First-principles data

| Crystal | Symmetry | Case | Method | Remark | Result | experimental value |
|---|---|---|---|---|---|---|
| calcium magnesium sulfide (Ca4MgS5) | Immm, orthorhombic | neutral Ca vacancy defect (site 2 of 2), 30-atom supercell, elemental reference states | optB88-vdW | doubtful: it includes the strain energy of another functional's geometry | formation energy E_f 7.74 eV | - |
| lithium zinc chloride (LiZnCl3) | - | neutral Cl vacancy defect (4-fold site) in a sheet, 40-atom supercell, elemental reference states | HSE06 | doubtful: it includes the strain energy of another functional's geometry | formation energy E_f 3.86 eV | - |
| Sc2AgGa intermetallic | Fm-3m, cubic | neutral C interstitial, 32-atom supercell, elemental reference states | N12 | doubtful: it includes the strain energy of another functional's geometry | formation energy E_f 0.61 eV | - |
| CeO2 | - | (111) film, about 9 Å thick, with Se for the outermost O | HSE06 | - | electron affinity χ 6.11 eV | - |
| tin mercury selenide (SnHgSe2) | R3m, rhombohedral | sheet, 2-layer slab | r2SCAN+D3(BJ) | doubtful | E_vac − EF 4.23 eV | - |
| Zn4S3Se | Cm, monoclinic | - | HSE06 | - | lattice constant a 26.28 Å; b-axis length 3.883 Å; cell parameter along the c axis 6.726 Å | - |
| CaAu2Al | Pnma | In substituting for Al, 1 in 8 | r2SCAN | - | lattice constant a 7.534 Å; b-axis length 7.130 Å; cell parameter along the c axis 6.184 Å; average distance from the dopant site to its 6 nearest neighbors 2.803 Å; volumetric strain based on volume per atom 1.664 % | - |
| Ba3Mg4Au4 | Immm | neutral Ba vacancy (14-fold site), 33-atom cell, from the pure elements | HSE06 | doubtful: it includes the strain energy of another functional's geometry | formation energy E_f 2.54 eV | - |
| cobalt nickel germanide (CoNiGe) | Pmc2_1, orthorhombic | (100) surface plane, 9.4-Å-thick slab | HISS | - | density of states within about 0.2 eV of the Fermi energy 0.176 states/eV per atom; DOS spin polarization near EF 20.36 %; largest single-site spin moment (m_max) 1.862 μ_B | - |
| WB | C2/c | Br substituting for B, 1 in 14 | PBEsol | - | density of states within about 0.4 eV of the Fermi energy 0.384 states/eV per atom | - |
| beryllium cadmium selenide (BeCdSe2) | Pmn2_1, orthorhombic | (100) surface plane, 9.7-Å-thick slab | r2SCAN+SOC | - | electron affinity χ 3.57 eV | - |
| Be3ZnS3Se | R3m, rhombohedral | Sb incorporated on the Se sublattice, 1 out of 4 | r2SCAN | doubtful: the moment doesn't fit the electron count, so bands are partly filled on this k-mesh | calculated largest energy gap near the Fermi level 0.419 eV; calculated highest occupied to lowest unoccupied eigenvalue gap 0.000 eV | - |
| CdO | Fm-3m | - | HISS | - | density of states within about 0.4 eV of the Fermi energy 0.000 states/eV per atom | - |
| TaNi6Cu5 intermetallic | P2/m, monoclinic | (001) surface plane, 12.2-Å-thick slab | PBEsol | - | E_vac − EF 4.96 eV | - |
| wurtzite CdTe | P63mc | - | PBEsol | - | mean atomic volume 33.9 Å3/atom | CdTe (F-43m): volume = 34.01 Å³/atom (diffraction) |
| Zr2Nb2Fe4As3P | Pm | - | PET-OMat-S (machine-learned potential) | - | arithmetic mean of the Voigt and Reuss shear moduli 91.31 GPa; E_VRH 236.1 GPa; highest Γ-point phonon frequency of the simulation cell 381.3 cm-1; mixing energy relative to ZrNbFe2P2 and ZrNbFe2As2 in the Pmn21 structure 4.430 meV atom⁻¹; isotropic Poisson ratio (VRH) 0.293; polycrystalline longitudinal sound velocity 6.181 km s⁻¹ | - |
| gold indium bismuth antimonide (Au9In3Bi2Sb) | R3, rhombohedral | - | r2SCAN | - | mean atomic volume 22.9 Å3/atom | - |
| Pd3Cu2In intermetallic | Cmmm, orthorhombic | (010) surface plane, 18.5-Å-thick slab | HSE06 | - | calculated bandgap energy 0.00 eV | - |
| reidite (ZrSiO4) | I4_1/a, tetragonal | K incorporated on the Zr sublattice, 1 out of 4 | r2SCAN | - | calculated largest energy gap near the Fermi level 3.632 eV; calculated highest occupied to lowest unoccupied eigenvalue gap 0.000 eV | undoped ZrSiO4 (I41/amd): band gap = 7.1 eV (estimate from synchrotron-excited luminescence spectra) |
| MgCd7Te8 | Fmm2 | - | HSE06 | - | lattice constant a 9.264 Å; b-axis length 18.53 Å; cell parameter along the c axis 13.10 Å | - |
| CN | Pnnm, orthorhombic | - | r2SCAN | - | lattice constant a 3.933 Å; b-axis length 5.293 Å; cell parameter along the c axis 2.363 Å | a = 3.935 Å (single crystal, synchrotron single-crystal XRD, on the paper's own axes) |
| SnSiGe2Se8 | C2, monoclinic | - | BEEF-vdW | - | mean atomic volume 30.5 Å3/atom | - |
| Ti2MnIn intermetallic | P4/mmm, tetragonal | (110) surface plane, 8.5-Å-thick slab | LDA | doubtful: it includes the strain energy of another functional's geometry | γ_surf 1.97 J m-2 | - |
| Mo4Cr9 | R-3m | - | PET-OMat-S (machine-learned potential) | - | bulk modulus B0 225 GPa | - |